- vacancy-ordered double perovskite TiK₂Cl₆ (111) [Fm3̄m, #225], film thickness 11.2 Å: r²SCAN E_vac − E_CBM 4.63 eV
- Cd3HgZn2Se6 [Cm], neutral Se vacancy (next to 2 Cd, 1 Hg and 1 Zn), 36-atom cell, from the pure elements: r2SCAN+rVV10 (remark: doubtful: it includes the strain energy of another functional's geometry) energy of formation 2.10 eV
- tetragonal Sc₅Bi₄Te (scandium bismuth telluride) [I4/m, #87], (110) face, film thickness 13.2 Å: r²SCAN surface formation energy 0.79 J m-2
- rhombohedral TiBi₂FeO₆ (titanium bismuth iron oxide) [R3, #146], neutral Bi vacancy (VBi) (site 1 of 2), relative to the pure elements, supercell of 30 atoms: HSE06 (remark: doubtful) energy of formation 0.62 eV
- cubic intermetallic SrAuBi [F4̄3m, #216]: SevenNet-l3i5 (machine-learned potential) cell volume per atom 30.9 Å³/atom [experiment: SrAuBi (P63/mmc): volume 28.80 Å³/atom (diffraction)]
- monoclinic intermetallic Ni₅Cu₃In₄ [P2/m, #10], Al-for-In substitution (AlIn) (next to 3 Cu and 7 Ni), on 1 of 8 sublattice sites: HSE06 average DOS within approximately ±0.4 eV of the Fermi level 0.357 states/eV per atom
- orthorhombic intermetallic Ca₆Pd₅Ag [Cmmm, #65], neutral Ca antisite on the Pd site (CaPd) (site 3 of 3), supercell of 36 atoms: PBEsol average DOS within approximately ±0.4 eV of the Fermi level 0.380 states/eV per atom
- intermetallic CaPd₂InGa, (100) thin film, about 9 Å thick, orientation given in the ordered crystal's axes, with aluminum in place of the outermost gallium: PBEsol mean nearest-neighbor separation 2.610 Å, separation of the outermost nuclei along the surface normal 6.891 Å, substituent–host NN distance in the slab 2.430 Å
- tetragonal intermetallic Y₅LuRu₄Ni₂ [I4/mmm, #139]: PBEsol calculated band gap 0.00 eV
- monoclinic VWGe₄ (vanadium tungsten germanide) [C2/m, #12], (110) face, film thickness 6.1 Å: LDA average DOS within approximately ±0.2 eV of the Fermi level 0.556 states/eV per atom
- monoclinic SnW₃S₄Se₄ [Pm, #6], As-for-S substitution (AsS) (site 1 of 4), on 1 of 8 sublattice sites: rev-vdW-DF2 average DOS within approximately ±0.4 eV of the Fermi level 0.355 states/eV per atom
- tetragonal intermetallic La₂InGa (110) [P4/mmm, #123], film thickness 10.7 Å: PET-OMat-S (machine-learned potential) surface formation energy 0.69 J m-2
- monoclinic intermetallic AgGa₄Al₃ (010) [C2/m, #12], film thickness 4.3 Å: r2SCAN+SOC work function Φ 4.49 eV
- intermetallic ScZr₈, (101̄0) thin film, ~7 Å thick ({11-20} of the parent hexagonal lattice): HSE06 calculated band gap 0.00 eV
- orthorhombic ScVO₃ (scandium vanadium oxide) [Pnma, #62], neutral interstitial F atom (Fᵢ), relative to the pure elements, supercell of 40 atoms: GAM (remark: doubtful: it includes the strain energy of another functional's geometry) energy of formation -0.94 eV
- GdS2 [P21/c]: HISS calculated band gap 0.92 eV
- monoclinic Ga₂In₂S₃Se₃ (100) [C2, #5], film thickness 4.8 Å: mBEEF E_vac − E_CBM 5.24 eV
- monoclinic GaCl (gallium chloride) [C2/m, #12]: HSE06+D3 (remark: doubtful) hole effective mass m_h* harmonically averaged over directions 0.214 mₑ
- orthorhombic intermetallic SrAgZn₂In (010) [Imm2, #44], film thickness 8.7 Å: WC average DOS within approximately ±0.2 eV of the Fermi level 0.485 states/eV per atom
- Sr2MgZn, (110) film, about 8 Å thick, with In for the outermost Mg: PBEsol (remark: doubtful) average DOS within approximately ±0.2 eV of the Fermi level 1.033 states/eV per atom
- Rb3Ag3As2 [R-3m]: WC ΔH_f -0.37 eV atom⁻¹
- rhombohedral Rb₃SbF₆ [R3, #146], Zn-for-Sb substitution (ZnSb), on 1 of 4 sublattice sites: PET-OMat-S (machine-learned potential) substitutional energy 0.75 eV
- tetragonal CsNa₂TaS₄ (cesium sodium tantalum sulfide) [I4̄2m, #121], (100) face, film thickness 14.4 Å: HSE06 E_vac − E_CBM 3.19 eV
- orthorhombic SnHgCu₂S₂Se₂ [Fmm2, #42]: PET-OMat-S (machine-learned potential) Voigt–Reuss–Hill shear modulus 20.91 GPa, Hill-averaged Young's modulus 55.82 GPa, Poisson's ratio ν_H in the Hill approximation 0.335
- RhCu2Al4 [Cmmm]: mBEEF average DOS within approximately ±0.4 eV of the Fermi level 0.229 states/eV per atom
- cubic V₆AlGe (vanadium aluminum germanide) [Pm3̄, #200], Ga-for-Ge substitution (Ga_{Ge}), on 1 of 4 sublattice sites: r2SCAN+rVV10 average DOS within approximately ±0.4 eV of the Fermi level 1.188 states/eV per atom, spin polarization ratio near the Fermi energy -16.66 %, net spin magnetic moment per cell 10.48 μB, largest on-site spin moment 0.390 μB
- tetragonal intermetallic ErRu₂Sn [I4/mmm, #139]: r²SCAN magnetization M 0.85 μB per atom
- rhombohedral AlGa₄As₄Sb [R3m, #160], neutral As vacancy (VAs) (site 2 of 4), relative to the pure elements, supercell of 30 atoms: PET-OMAD-S (machine-learned potential) energy of formation 3.45 eV
- tetragonal intermetallic Zr₂CoZn [P4/mmm, #123], In-for-Zn substitution (InZn), on 1 of 8 sublattice sites: PET-OMat-S (machine-learned potential) substitutional energy 0.27 eV
- NaC [Immm]: r2SCAN+D3(BJ) calculated band gap 3.77 eV
- tetragonal intermetallic WPd₄ [I4/m, #87]: MS-B86bl average DOS within approximately ±0.4 eV of the Fermi level 0.690 states/eV per atom
- orthorhombic K₂PdS₂ (potassium palladium sulfide) [Cmc2₁, #36], neutral S vacancy (VS) (site 1 of 2), relative to the pure elements, supercell of 30 atoms: PBEsol energy of formation 2.56 eV